Simulation summary

crystal & symmetry & method & result & measured \\
\hline
CsK4GeO3(NH)(NH2) & P1 & r²SCAN & bulk modulus K 31 GPa & - \\
CoNb & Pm-3m & r²SCAN & cell volume per atom 14.6 Å^3/atom & - \\
Ta$_{2}$SiO$_{7}$ & C2 & r2SCAN+rVV10 & formation energy from the elements -3.10 eV per atom & - \\
Tl$_{5}$Au$_{2}$Tc & P4/nmm & r²SCAN & formation energy from the elements 0.21 eV per atom & - \\
BaZr2O5 & Cmmm & HSE & calculated smallest direct gap 4.55 eV & - \\
SrCl$_{2}$ & P4$_{2}$/mnm & r²SCAN & cell volume per atom 33.6 Å^3/atom & SrCl2 (Fm-3m): volume 28.23 Å³/atom (diffraction) \\
BeMnCaP$_{2}$ & P3m1 & r²SCAN & cell volume per atom 17.8 Å^3/atom & - \\
W$_{2}$TiO$_{6}$ & P3m1 & r2SCAN+U & formation energy from the elements -2.28 eV per atom & - \\